compound, symmetry, system, method, result, expt.
CsLuSnS4, P21/m, -, r²SCAN+rVV10, shear elastic modulus 18 GPa; modulus of elasticity 45 GPa, -
FeLiO4Ti, "Imma, no. 74", -, r²SCAN+U, crystallographic density D_x 3.91 g/cm3; signed distance to the hull of all other phases (positive above) 36 meV/atom, -
C2NbSc2, "P-3m1, no. 164", compare: elements, DFT (PBEsol), PBEsol band gap 0.00 eV, -
LiNiO4Ru, "P2/m, no. 10", -, r²SCAN+U, V/N 10.7 Å3/atom, -
Pb3WO6, P21, -, DFT (PBE), magnetic moment 0.00 μB per atom, -
CuRhSe2, P-3m1, -, r²SCAN+rVV10, V/N 16.9 Å3/atom, -
MoReCl7, P21/c, -, r²SCAN+U+rVV10, ΔH_f -0.98 eV per atom, -
SrBr2, Pnma, -, r²SCAN+rVV10, magnetic moment 0.00 μB per atom, -
La5RhTe4, R-3m, -, DFT (r2SCAN), V/N 33.2 Å3/atom, -
LuZn2, "Imma, no. 74", -, DFT (r2SCAN), crystallographic density D_x 9.15 g/cm3; signed distance to the hull of all other phases (positive above) -44 meV/atom; atomization energy per atom 2.84 eV per atom; DOS at E_F 0.44 per eV per atom, -
BaAlSiH, P3m1, -, "diffusion Monte Carlo on cohesion (with LDA's fixed nodes, against r²SCAN+rVV10)", change in cohesive energy on going from DFT to diffusion QMC -0.25 eV per atom, -
F4LiMo, "P2/c, no. 13", -, DFT (r2SCAN), crystallographic density D_x 4.60 g/cm3; signed distance to the hull of all other phases (positive above) 16 meV/atom; atomization energy per atom 4.57 eV per atom, -
CaCuGe, "P63/mmc, no. 194", -, DFT (r2SCAN), shear elastic modulus 31 GPa; modulus of elasticity 79 GPa, -
Lu2O6Sr3, "R-3c, no. 167", -, DFT (r2SCAN), magnetic moment 0.00 μB per atom, -
D03 Ni3Sn, -, -, DFT (r2SCAN), crystallographic density D_x 9.71 g/cm3; signed distance to the hull of all other phases (positive above) 56 meV/atom; atomization energy per atom 4.38 eV per atom; DOS at E_F 0.65 per eV per atom, -
CsInSe2, "I4/mcm, no. 140", -, r²SCAN+rVV10, magnetic moment 0.00 μB per atom, -
hexagonal titanium diboride, -, -, DFT (PBE), magnetic moment 0.00 μB per atom, -
RbAc2AgPo4, Cmcm, -, r²SCAN+rVV10, magnetic moment 0.00 μB per atom, -
zinc phosphorus trisulfide, "C2/m, no. 12", -, r²SCANh, magnetic moment 0.00 μB per atom, -
ZnS, Pmn21, -, DFT (r2SCAN), V/N 20.0 Å3/atom, ZnS (P63mc): volume = 19.81 Å³/atom (diffraction)
Rb2PtBr4, P4/mmm, -, r²SCAN+rVV10, crystallographic density D_x 4.55 g/cm3; signed distance to the hull of all other phases (positive above) 47 meV/atom; atomization energy per atom 3.24 eV per atom, -
Cs2CuSb, "C2/m, no. 12", -, hybrid DFT (HSE06), calculated E_g^dir 1.57 eV, -
CrF3Na, "C2/c, no. 15", -, DFT (r2SCAN), maximum atomic magnetic moment μ_max 3.06 μB; saturation magnetisation μ_0M_s 0.00 T; energy gain of the FM state over the most stable alternative spin configuration -6 meV per magnetic atom, -
Li2MgMnN2, "P4/nmm, no. 129", -, DFT (r2SCAN), crystallographic density D_x 3.18 g/cm3; signed distance to the hull of all other phases (positive above) 83 meV/atom; atomization energy per atom 3.55 eV per atom, -
FeNaP, "P4/nmm, no. 129", -, DFT (r2SCAN), magnetic moment 0.00 μB per atom, -
Bi2Li2NaSc, "P-3m1, no. 164", -, DFT (r2SCAN), compression modulus 37 GPa, -
CoO4Re, "Immm, no. 71", -, r²SCAN+U+rVV10, V/N 10.6 Å3/atom, -
Br3Li6N, "I4/m, no. 87", -, DFT (r2SCAN), calculated band gap 2.85 eV, -
P2S6Zr, "P42/m, no. 84", -, r²SCAN+rVV10, crystallographic density D_x 2.69 g/cm3; signed distance to the hull of all other phases (positive above) -14 meV/atom; atomization energy per atom 4.30 eV per atom, -
Ba2Y2Mn4O11, Cmmm, -, r²SCAN+U, maximum atomic magnetic moment μ_max 3.25 μB; saturation magnetisation μ_0M_s 0.00 T; energy gain of the FM state over the most stable alternative spin configuration -15 meV per magnetic atom, -
Ag2CdSnTe4, "I-42m, no. 121", -, r²SCAN+rVV10, V/N 33.3 Å3/atom, -
KVO3, P21, -, r²SCAN+rVV10, ΔH_f -2.53 eV per atom, "KVO3 (orthorhombic, Pbcm): formation enthalpy = -1170 kJ/mol"